Calculated properties

According to PBEsol, Ni5Au2Sb (I4/mmm, No. 139) has a c33 of 220.9 GPa, a c44 of 93.42 GPa, an isotropic Poisson ratio (VRH) of 0.370, a polycrystalline longitudinal sound velocity of 4.585 km/s, a transverse elastic wave velocity in the polycrystal of 2.082 km/s and a Debye temperature ΘD from the average sound velocity of 296.6 K.

According to r2SCAN, LiVTe2 (P63/mmc) (on the lattice of LiNbTe2) has a c33 of 65.39 GPa, a c44 of 24.56 GPa, an isotropic Poisson ratio (VRH) of 0.212, a polycrystalline longitudinal sound velocity of 3.734 km/s, a transverse elastic wave velocity in the polycrystal of 2.257 km/s and a Debye temperature ΘD from the average sound velocity of 261.4 K.

At the r2SCAN level, ScCu3P2 (P-3m1) (on the lattice of YCu3P2) shows a c33 of 98.40 GPa, a c44 of 22.35 GPa, an isotropic Poisson ratio (VRH) of 0.400, a polycrystalline longitudinal sound velocity of 4.565 km/s, a transverse elastic wave velocity in the polycrystal of 1.865 km/s and a Debye temperature ΘD from the average sound velocity of 255.5 K.

According to PBEsol, ZrPd2O6 (P-31m, No. 162) has a c33 of 224.7 GPa, a c44 of 127.0 GPa, an isotropic Poisson ratio (VRH) of 0.320, a polycrystalline longitudinal sound velocity of 7.074 km/s, a transverse elastic wave velocity in the polycrystal of 3.639 km/s and a Debye temperature ΘD from the average sound velocity of 541.6 K.

According to PBEsol, CaZnOTe (P6_3mc, No. 186) (at the lattice parameters of SrZnOTe) has a c33 of 46.91 GPa, a c44 of 9.75 GPa, an isotropic Poisson ratio (VRH) of 0.271, a polycrystalline longitudinal sound velocity of 3.425 km/s, a transverse elastic wave velocity in the polycrystal of 1.920 km/s and a Debye temperature ΘD from the average sound velocity of 223.9 K.

According to PBEsol, Ru2Pt7 (P-31m, No. 162) has a c33 of 482.2 GPa, a c44 of 106.8 GPa, an isotropic Poisson ratio (VRH) of 0.340, a polycrystalline longitudinal sound velocity of 4.739 km/s, a transverse elastic wave velocity in the polycrystal of 2.332 km/s and a Debye temperature ΘD from the average sound velocity of 318.6 K.

At the r2SCAN level, CaTlO6I (P312, No. 149) shows a c33 of 99.71 GPa, a c44 of 37.20 GPa, an isotropic Poisson ratio (VRH) of 0.310, a polycrystalline longitudinal sound velocity of 4.920 km/s, a transverse elastic wave velocity in the polycrystal of 2.579 km/s and a Debye temperature ΘD from the average sound velocity of 355.2 K.

Experimentally, Cr2AlC (P63/mmc) has a Poisson's ratio of 0.2, a longitudinal speed of sound of 8000 m/s, or 8 km/s (approximate, from two later studies), a transverse speed of sound of 4.45 km/s (polycrystal, ultrasonic speeds of sound) and a Debye temperature of 673 K (211 MAX phase, calorimetric). At the r2SCAN level, 211 MAX phase Cr2AlC shows a c33 of 389.3 GPa, a c44 of 155.2 GPa, an isotropic Poisson ratio (VRH) of 0.203, a polycrystalline longitudinal sound velocity of 8.643 km/s, a transverse elastic wave velocity in the polycrystal of 5.275 km/s and a Debye temperature ΘD from the average sound velocity of 782.4 K.

At the r2SCAN level, NbRu5CuAl5 (I-4m2, No. 119) shows a c33 of 344.6 GPa, a c44 of 115.3 GPa, an isotropic Poisson ratio (VRH) of 0.274, a polycrystalline longitudinal sound velocity of 6.685 km/s, a transverse elastic wave velocity in the polycrystal of 3.732 km/s and a Debye temperature ΘD from the average sound velocity of 517.5 K.

According to PBEsol, YNi4InAl2 (R-3m, No. 166) has a c33 of 98.78 GPa, a c44 of 37.50 GPa, an isotropic Poisson ratio (VRH) of 0.299, a polycrystalline longitudinal sound velocity of 4.788 km/s, a transverse elastic wave velocity in the polycrystal of 2.566 km/s and a Debye temperature ΘD from the average sound velocity of 343.8 K.

According to PBEsol, KInSe2 (R-3m) (on the lattice of AgInSe2) has a c33 of 102.8 GPa, a c44 of 57.50 GPa, an isotropic Poisson ratio (VRH) of 0.358, a polycrystalline longitudinal sound velocity of 4.819 km/s, a transverse elastic wave velocity in the polycrystal of 2.265 km/s and a Debye temperature ΘD from the average sound velocity of 272.3 K.

At the PBEsol level, Ti5WMn4 (P4/mmm, No. 123) (pressurized to 4 GPa) shows a c33 of 314.8 GPa, a c44 of 50.47 GPa, an isotropic Poisson ratio (VRH) of 0.376, a polycrystalline longitudinal sound velocity of 5.989 km/s, a transverse elastic wave velocity in the polycrystal of 2.669 km/s and a Debye temperature ΘD from the average sound velocity of 381.1 K.